Crystal  Space group  Case  Functional  Remark  Result  experiment
C8H8N2O2  C2/c  -  HSE06+D3(BJ)  doubtful  directional harmonic mean hole mass ⟨1/mh*⟩⁻¹ 4.043 mₑ  -
Ba3Mg6Pt3Ag2Au  Fmm2  -  GGA-PBEsol  -  volume per atom 23.6 Å³/atom  -
V2TiZr2N5  R3m  under uniaxial strain of +0.75% in the [0001] direction  GGA-PBEsol  -  calculated band-gap energy 0.00 eV  -
MgCd2Cl6  C2/m  with the lattice vectors of MgZn2Cl6  revM11  -  calculated direct band gap 11.01 eV  -
PbZrO3  P21/m  +2.4% strain along [010], no Poisson relaxation  HSE  -  calculated direct band gap 4.244 eV; strain energy Es 4.306 meV per atom; σ (uniaxial, tension positive) 4.121 GPa  -
NaGdRuH6  F-43m  -  HSE  doubtful: it includes the strain energy of another functional's geometry  enthalpy of formation -0.61 eV per atom  -
LuFeNO  P4/mmm  ↑↑ spin arrangement  HSE  -  magnetization M 1.00 μ_B/atom  -
In2GaPSb2  I-4m2  -  DFT-LDA  -  lowest zone-center optical phonon frequency (negative if imaginary) 44.01 cm⁻¹  -
In3Ga3Sb2As4  P3m1  -  vdW-DF2  -  enthalpy of formation -0.16 eV per atom  -
HfPdNi2Si4  Pm  under uniaxial strain of +1.2% in the [001] direction  GGA-PBEsol  -  volume per atom 13.6 Å³/atom  -
4Hc-TaSe2  -  -  rev-vdW-DF2  -  volume per atom 21.9 Å³/atom  volume 21.75 Å³/atom (diffraction)
Zr3Nb2C4  C2/m  -  r²SCAN  -  volume per atom 13.7 Å³/atom  -
VTeS  P2/m  ferromagnetic configuration  rVV10  -  enthalpy of formation -0.62 eV per atom  -
AuInS2  P42/m  -  HSE  -  calculated direct band gap 4.179 eV; Voigt–Reuss–Hill shear modulus 4.37 GPa; aggregate Young's modulus Y (VRH) 10.91 GPa; C11 10.64 GPa; C12 -0.87 GPa; C13 3.48 GPa  -
BaTiSb2  Cmcm  -  AM05  -  volume per atom 30.6 Å³/atom  -
PtCoGeSi  P4mm  with the lattice vectors of PtTiGeSi  GGA-PBEsol  -  magnetization M 0.02 μ_B/atom  -
Al5Ga3N8  C222  -  r²SCAN  -  volume per atom 8.7 Å³/atom  -
Lu2ScNbO7  Cmcm  -  r²SCAN  -  a-axis lattice constant 10.34 Å; lattice constant b 7.200 Å; c-axis lattice parameter 7.243 Å; crystallographic density Dx 7.386 g/cc; mean NN distance 2.064 Å  -
GaGeTe3  P-31m  -  vdW-DF2  -  average DOS within approximately ±0.2 eV of the Fermi level 0.134 states/eV per atom  -
CoAg2CuSn4  P3m1  -  GGA-PBEsol  -  enthalpy of formation -0.02 eV per atom  -
theta-TaN  P-6m2  biaxially strained by -2.4% in the (10-10) plane  r²SCAN  -  calculated band-gap energy 0.00 eV  unstrained TaN (ε, hexagonal, P-62m): band gap 0 eV (a metal, no gap)
ordered ScCo2Sn0.5Ge0.5  P4/nmm  with the lattice vectors of Sc2Ir4SnGe  GGA-PBEsol  -  C33 105.6 GPa; C44 44.41 GPa; isotropic Poisson ratio (VRH) 0.245; longitudinal sound speed in the polycrystalline material 4.529 km/s; polycrystalline transverse sound velocity 2.633 km/s; Debye temperature derived from elastic moduli 348.2 K  -
ordered In0.5Ga0.5Te  I222  pressurized to 0.5 GPa  HSE  -  calculated direct band gap 0.395 eV  -
Y2Pt2O5  P42/m  -  GGA-PBEsol  -  C33 318.5 GPa; C44 39.28 GPa; isotropic Poisson ratio (VRH) 0.357; longitudinal sound speed in the polycrystalline material 4.893 km/s; polycrystalline transverse sound velocity 2.305 km/s; Debye temperature derived from elastic moduli 333.9 K  -